mBEEF gives a (110)-oriented tetragonal VGeO4 surface (space group I41md) (6.6 Å film) (remark: doubtful: it includes the strain energy of another functional's geometry) a γ_surf of 0.94 J/m².

GGA-PBEsol gives the (100) surface of Na4GaI5 (space group C2/m) (13.1 Å film) a valence band maximum below the vacuum level of 4.77 eV.

r²SCAN gives a neutral Fe vacancy in Ba3LaFe2O9 (space group P-3m1) (30-atom cell) a largest local magnetic moment (spin contribution) of 2.506 μB.

EV93 gives the (100) surface of CsAuTe2Se (space group C2/c) (9.7 Å film) a conduction band minimum below the vacuum level of 3.41 eV.

HSE predicts that monoclinic MgZn5O6 (space group C2/m) has a volume of 9.7 Å³ per atom.

rVV10 predicts that a titanium-on-yttrium substitution (9-fold site) in monoclinic Y2I3 (space group C2/m) (1 in 12) has a substitution energy E_sub of 1.59 eV.

r²SCAN predicts that monoclinic ordered Si4Sn0.5Ge0.5C3 (space group Pm) has an avg. distance from Ge to its 4 NNs of 2.303 Å and an avg. distance from Sn to its 4 NNs of 2.453 Å.

r²SCAN predicts that the neutral bismuth vacancy in triclinic BaCuBiTe3 (space group P-1) (36-atom cell) has a calculated widest gap in the density of states around E_F of 1.246 eV and a calculated electronic gap between occupied and empty levels of 0.000 eV.

r²SCAN predicts that the (100) surface of Rh3Al (space group I4/mmm) (7.6 Å film) has a calculated energy band gap of 0.00 eV.

vdW-DF-cx predicts that Cs2KRbTe6 (space group Cm) has an effective mass of electrons of 0.64 m₀.

GGA-PBEsol gives a (001)-oriented tetragonal TaTi2O6 surface (space group P42/mnm) (8.9 Å film) a conduction band minimum below the vacuum level of 3.61 eV.

r²SCAN predicts that a (010)-oriented orthorhombic V3C surface (space group Pnma) (9.8 Å film) has an E_vac − E_F of 4.03 eV.

GGA-PBEsol predicts that the neutral copper vacancy in tetragonal LaCu2O4 (space group I41/a) (28-atom cell) has a mean density of states in a window of roughly ±0.4 eV centred on E_F of 0.305 states/eV per atom, a spin polarisation in the vicinity of the Fermi level of 9.91 %, a total spin moment m_s of the cell of 0.886 μB and a largest local magnetic moment (spin contribution) of 0.219 μB.

DFT-LDA predicts that a (001)-oriented orthorhombic RuNiSi surface (space group Pnma) (10.4 Å film) has an E_vac − E_F of 5.02 eV.

r²SCAN-L gives Mg3AlSc2Cd2 (space group Immm) a volume of 20.6 Å³ per atom.

BEEF-vdW predicts that a tantalum-on-iron substitution in tetragonal FeGa3 (iron trigallide) (space group P42/mnm) (1 in 8) (remark: doubtful: the moment doesn't fit the electron count, so bands are partly filled on this k-mesh) has a total spin moment m_s of the cell of 0.659 μB and a largest local magnetic moment (spin contribution) of 0.423 μB.

HISS gives a (010)-oriented monoclinic K2Cd3SnP4 surface (space group Cm) (4.3 Å film) a calculated energy band gap of 1.75 eV.

HSE gives a technetium-on-manganese substitution in a sheet of Mn2NiO8 (1 in 6) a valence band maximum below the vacuum level of 9.40 eV.

HSE gives trigonal CsKSeF6 (space group P312) a calculated widest gap in the density of states around E_F of 5.847 eV and a calculated electronic gap between occupied and empty levels of 5.847 eV.

HISS+SOC gives tetragonal ReW2Ni12 (space group I4/m) a mean density of states in a window of roughly ±0.4 eV centred on E_F of 0.476 states/eV per atom.

HSE06+D3 gives a sheet of Sb6SSe3Te5 (space group Cm) (1 layer) (remark: doubtful) a conduction band minimum below the vacuum level of 4.31 eV.

Experiment gives AgNiO2 (2H delafossite, charge-ordered tripled cell, P6322) an ordered moment of 1.552 μB (for Ni, 4 K, neutron powder diffraction). r²SCAN gives 2H-silver nickelate (space group P63/mmc) a mean density of states in a window of roughly ±0.4 eV centred on E_F of 0.398 states/eV per atom, a spin polarisation in the vicinity of the Fermi level of 99.57 % and a largest local magnetic moment (spin contribution) of 1.001 μB.

HISS predicts that V substituting for W (next to 5 S and 1 Te) in a sheet of W2S3Te (1 in 12) has a calculated widest gap in the density of states around E_F of 0.700 eV, a calculated electronic gap between occupied and empty levels of 0.685 eV, a total spin moment m_s of the cell of 1 μB and a largest local magnetic moment (spin contribution) of 1.517 μB.

HISS predicts that tetragonal TaRu3Si2 (space group P4/mmm) (remark: doubtful: the average over energy may be far from the value at the Fermi level itself, and can even change the other way) has a mean density of states in a window of roughly ±0.4 eV centred on E_F of 0.386 states/eV per atom.

r²SCAN predicts that the neutral gallium vacancy (site 4 of 6) in monoclinic InGa6Sb7 (space group Cm) (42-atom cell) has an avg. 1NN radial relaxation around the defect (+ outward, − inward) of -0.248 Å and a maximum host-atom displacement of 0.344 Å.

HSE12s predicts that Zr2W2C3 (space group R-3m) has a mean density of states in a window of roughly ±0.2 eV centred on E_F of 0.281 states/eV per atom.

SCAN+rVV10 predicts that a (11-20)-oriented rhombohedral CsYbS2 surface (space group R-3m) (5.9 Å film) (remark: 4f levels left out) has a conduction band minimum below the vacuum level of 1.89 eV.

r²SCAN gives a (10-11)-oriented rhombohedral Fe4Ni surface (space group R-3m) (6.3 Å film) a total magnetic moment per atom of 2.50 μB per atom.

WC predicts that the (110) surface of VPt4 (space group I4/m) (13.0 Å film) has an E_vac − E_F of 5.01 eV.

GGA-PBEsol predicts that orthorhombic Mn3Ru2CoAs3 (space group Amm2) has a mean density of states in a window of roughly ±0.2 eV centred on E_F of 0.592 states/eV per atom, a spin polarisation in the vicinity of the Fermi level of -42.85 %, a modulus of rigidity (Hill average) of 72.15 GPa, a Young's modulus E in the Hill approximation of 191.4 GPa, a largest local magnetic moment (spin contribution) of 3.377 μB and a Poisson's ratio (Hill) of 0.327.

GGA-PBEsol gives orthorhombic CoPd5 (space group Cmmm) a unit cell dimension a of 3.811 Å, a length of lattice vector b of 11.49 Å, a unit-cell edge length c of 3.842 Å, a volumetric mass density of 11.67 g/cm^3, an average distance from each atom to its closest neighbor of 2.670 Å and a smallest interatomic separation of 2.665 Å.

r²SCAN+D3(BJ) predicts that triclinic Hf4TaSe10 (space group P-1) has a unit cell dimension a of 3.690 Å, a length of lattice vector b of 8.915 Å and a unit-cell edge length c of 11.60 Å.